DFT results

When trigonal Fe₂Co (P3̄m1) (+2.4% biaxial strain parallel to (0001), zero out-of-plane strain) is calculated with HSE12s, the magnetic moment is 2.7 μB/atom.
We ran r2SCAN on cubic VFeCoGa (F4̄3m) (uniaxially strained by -0.8% along [001]) (remark: doubtful) and found that its magnetic moment is 0.3 μB/atom.
When monoclinic Co₈BC₃ (C2/m) (AFM, alternating (010) planes) is calculated with HSE06 (remark: doubtful), the magnetic moment is 0.1 μB/atom.
When tetragonal GdSn₃ (P4/mmm) is calculated with LDA (VWN), the magnetic moment is 0.0 μB/atom.
We ran AM05 on cubic cobalt sesquioxide (Co₂O₃) (Ia3̄) (lattice parameters set to Mn₂O₃ values) and found that its magnetic moment is 0.6 μB/atom.
When zinc blende manganese(II) telluride ((111) biaxial strain, ε = -1.5%) is calculated with MS-PBEl, the magnetic moment is 2.5 μB/atom.
When tetragonal MnFeCo₆Ga₄ (I4/mmm) is calculated with PBEsol, the magnetic moment is 0.8 μB/atom.
We ran HSE06 on orthorhombic Ru₆Cd₅P (Immm) (pressure: 20 GPa) and found that its magnetic moment is 0.4 μB/atom.
We ran HSE06 on tetragonal Ti₄CoCu₈Al₃ (P4/mmm) (pressure: 8 GPa) (remark: doubtful: the cell isn't fully relaxed) and found that its magnetic moment is 0.4 μB/atom.
When monoclinic SnReS₂Se₂ (C2/m) is calculated with rVV10 (remark: doubtful: it relaxed to a cell whose proportions differ from the given one's by over 8%), the magnetic moment is 0.2 μB/atom.
We ran HSE06 on orthorhombic Ir₂Co₃PtAl₂ (Pmmm) (+1% biaxial strain parallel to (001), zero out-of-plane strain) and found that its magnetic moment is 0.9 μB/atom.
When TiZrVTe6 (Cm) (+0.8% biaxial strain in the (001) plane) is calculated with r2SCAN, the magnetic moment is 0.2 μB/atom.
We ran TASK on monoclinic Mg₅FeS₆ (C2/m) and found that its magnetic moment is 0.3 μB/atom.
We ran PBEsol on Nb₆Co₇ mu phase (uniaxially strained by +2% along [0001]) (remark: doubtful) and found that its magnetic moment is 0.0 μB/atom.
When cubic Ba₂SrRuO₆ (Fm3̄m) is calculated with LDA+U, the magnetic moment is 0.2 μB/atom.
When BaMn2Pb2 (I4/mmm) (on the lattice of BaMn2Sn2) is calculated with HSEsol, the magnetic moment is 0.0 μB/atom.
When tetragonal EuCuSF (P4/nmm) (+2% strain along [001], no Poisson relaxation) is calculated with LDA, the magnetic moment is 1.8 μB/atom.
When hexagonal Co₄PtNi (P6̄m2) is calculated with r2SCAN+SOC, the magnetic moment is 1.4 μB/atom.
When tetragonal Mn₃FeCo₄ (P4/mmm) is calculated with rVV10, the magnetic moment is 2.1 μB/atom.
When unstrained UAuSb2 (P4/nmm) is measured, the saturation moment per atom is 0.2 μB (1.9 K, spontaneous magnetization). We ran rVV10 on UAuSb2 (P4/nmm) (+3% biaxial strain in the (001) plane) and found that its magnetic moment is 0.0 μB/atom.
When orthorhombic Ta₂Mn₂Cr₃Ru (Pmmm) (lattice parameters set to Mn₂V₂Cr₃Ru values) is calculated with LDA, the magnetic moment is 0.2 μB/atom.
We ran vdW-DF2 on tetragonal Nb₅CrMn₄ (P4/mmm) and found that its magnetic moment is 0.0 μB/atom.
We ran r2SCAN+SOC on tetragonal Cs₂CuF₄ (I4/mmm) and found that its magnetic moment is 0.1 μB/atom.
When tetragonal CrPt₄CoP (P4/mmm) (lattice parameters set to CrPt₄PdP values) is calculated with r2SCAN+rVV10, the magnetic moment is 0.8 μB/atom.